Calculated properties

r2SCAN meta-GGA gives interstitial Si in Ti2HfN4 in Cmcm a binding energy of one added Si atom of 2.24 eV, a volume that one added Si atom takes up of 11.5 Å³ and a change of the cell's net moment with one Si atom added of 0.00 μB. r2SCAN+rVV10 predicts that Si4AsTe5 in Immm has a lowest optical vibration at Γ of -100 cm⁻¹ and a highest vibration at Γ, without the longitudinal shift of 256 cm⁻¹. r2SCAN meta-GGA gives Ni21Ti2B6 in Fm-3m (remark: the magnetic order is undecided) a largest atomic moment of 0.21 μB, a magnetisation of 0.03 T, a size of the spin polarisation at Fermi level of 8 % and a lead of parallel spins over the best other order of 2 meV per magnetic atom. r2SCAN meta-GGA predicts that Co3Mg2Si in P6_3/mmc has a volume of 13.2 Å³ per atom. r2SCAN meta-GGA predicts that ZrLi2TeO6 in R3 has a volume of 10.7 Å³ per atom. In the lab, it shows a volume of 10.69 Å³/atom (diffraction). r2SCAN meta-GGA predicts that Ga13Rh4 in C2/m has a volume of 15.8 Å³ per atom. r2SCAN meta-GGA predicts that a dilute As dopant in Al3V12C8 in P6_3/mcm has a heat of solution of As on C's site of 2.91 eV, a heat of solution of As on C's site at saturation of 4.04 eV and a change of volume by one atom of As on C's site of 12.6 Å³. r2SCAN meta-GGA gives Ni6TiSb in P4/mmm a formation energy of -0.27 eV per atom. r2SCAN+U predicts that LiCrSi2O6 in C2/c has a formation energy of -2.85 eV per atom. r2SCAN+rVV10 gives the (10-10) surface of Ta6W in R-3 a work function of 4.63 eV. r2SCAN meta-GGA gives ZnPrGe in P6_3/mmc (remark: 4f moments left out) a magnetic moment of 0.00 μB per atom. r2SCAN meta-GGA gives a (111) slab of In3La in Pm-3m (remark: on (111), next to In and La) a barrier to splitting adsorbed H2 in r2SCAN of 0.55 eV, a barrier to splitting gaseous H2 in r2SCAN of 0.374 eV, an energy of H2's fragments side by side in r2SCAN of 0.04 eV and a transition-state energy for splitting H2 in r2SCAN of 0.37 eV. HSE06 hybrid DFT predicts that TaBiCaO5 in P1 has a formation energy of -2.49 eV per atom. a hydrogen-like model (on r2SCAN+rVV10's band mass) predicts that a Cd monovacancy in CdHgTeS in R3m (remark: a hydrogen-like estimate) has a defect's acceptor level by HSE06, above the valence-band top of 0.05 eV. derived from HSE06, and from the study of self-trapping (r2SCAN, with the carrier's self-interaction removed), with any spin-orbit correction gives zabuyelite (Li2CO3) in C2/c a theoretical band gap, with any spin-orbit shift, less the depth of the self-trapped hole's level of 4.74 eV. r2SCAN meta-GGA predicts that the (130) surface of RbPt4Ge4 in I4/m has a surface energy of 0.78 J/m². r2SCAN meta-GGA predicts that a neutral N monovacancy in In4Zr8CN3 in P-3m1 (N-rich) has a formation energy of 4.46 eV. HSE06 hybrid DFT predicts that Sr-hardystonite (ZnSr2Si2O7) has a theoretical least direct gap of 6.23 eV and a theoretical band gap with spin-orbit coupling of 5.81 eV. HSE06 hybrid DFT gives defect chalcopyrite Ga2CdS4 a volume of 23.1 Å³ per atom. In experiments on it, the volume is 22.37 Å³/atom (diffraction). r2SCAN meta-GGA predicts that InCu4Mg in F-43m has a magnetic moment of 0.00 μB per atom. r2SCAN meta-GGA predicts that a (310) slab of Al4Fe3Re2 in C2/m has a work function of 4.72 eV. r2SCAN meta-GGA gives orthorhombic SnCaO3 a shear modulus of 89 GPa and a Young's modulus of 227 GPa. As measured, SnCaO3 (Pnma) has a shear modulus of 88 GPa (powder, ultrasonic interferometry). r2SCAN+rVV10 predicts that a (0001) slab of In2Hg2Te in R-3m has a surface energy of 0.58 J/m². r2SCAN meta-GGA predicts that interstitial Ag in Hf7Ca2O16 in R-3 has a volume that one added Ag atom takes up of 20.0 Å³ and a change of the cell's net moment with one Ag atom added of 1 μB.